First-principles data

* tetragonal PbTiO₃: DFT-PBE (remark: doubtful: it relaxed to a cell whose proportions differ from the given one's by over 8%) energy of formation -2.30 eV per atom [experiment: formation enthalpy -1194 kJ/mol (298 K, Kubaschewski's thermochemical tables)]
* La-Ni-Bi compound La₃Ni₃Bi₄ in #220: DFT-PBE largest spin moment on one atom 0.000 μB